First-principles data

When Ga8Se5S3 [Cm] is calculated with r2SCAN+D3(BJ), the formation enthalpy is -0.73 eV atom⁻¹. We ran DFT (LDA) on SnCuO2 [P4/nmm] and found that its formation enthalpy is -0.97 eV atom⁻¹. We ran WC on TaTiSi2 [Cmmm] and found that its formation enthalpy is -0.43 eV atom⁻¹. We ran rVV10 on CoGa4 [Im-3m] (remark: doubtful: it includes the strain energy of another functional's geometry) and found that its formation enthalpy is -0.09 eV atom⁻¹. We ran DFT-PBEsol on PbCdSSe [Pmm2] and found that its formation enthalpy is -0.40 eV atom⁻¹. When AgSe$_{3}$ [#123] is calculated with PBE+D3(BJ), the formation enthalpy is 0.12 eV atom⁻¹. We ran DFT (r2SCAN) on FeSb$_{2}$ [#140] (remark: not the ground state; doubtful: it includes the strain energy of another functional's geometry) and found that its formation enthalpy is 0.30 eV atom⁻¹. As measured, FeSb2 (Pnnm) has a formation enthalpy of -15.1 kJ/mol (298 K). When ordered In$_{0.5}$Ga$_{0.5}$Te [#187] is calculated with vdW-DF-cx, the formation enthalpy is -0.30 eV atom⁻¹. When LuScF$_{6}$ [#164] is calculated with DFT (r2SCAN) (remark: doubtful: it includes the strain energy of another functional's geometry), the formation enthalpy is -4.23 eV atom⁻¹. We ran PET-OMAD-S (machine-learned potential) on TaMoN$_{2}$ [#156] and found that its formation enthalpy is -0.92 eV atom⁻¹. We ran PBE+U on RbVRe2O8 [P-3m1] and found that its formation enthalpy is -2.18 eV atom⁻¹. We ran vdW-DF-C09 on FeTi$_{2}$S$_{3}$Se [#8] and found that its formation enthalpy is -1.33 eV atom⁻¹. When ordered Mg$_{0.5}$Zn$_{0.5}$O [#156] is calculated with SevenNet-0 (machine-learned potential), the formation enthalpy is -2.07 eV atom⁻¹. When MnB$_{8}$C$_{6}$ [#74] is calculated with DFT-PBE, the formation enthalpy is 0.48 eV atom⁻¹. When TiAl [#65] is calculated with PET-OMAD-S (machine-learned potential), the formation enthalpy is -0.41 eV atom⁻¹. In experiments on TiAl (P4/mmm), the formation enthalpy is -80.2 kJ/mol, or -0.4156 eV/atom. When HfMoTiN$_{3}$ [#44] is calculated with DFT (r2SCAN) (remark: doubtful: it includes the strain energy of another functional's geometry), the formation enthalpy is -1.43 eV atom⁻¹.